DFT results

In experiments on BaSiN2 (Cmce), the band gap is 4.1 eV (powder, diffuse reflectance).
Task: estimate the HISS result for BaSiN2 (space group I-42d).
Answer: calculated VBM–CBM gap 3.83 eV

Task: estimate the DFT-HSE06 result for RbNaGa2Si2 (space group P4mm).
Answer: calculated VBM–CBM gap 0.00 eV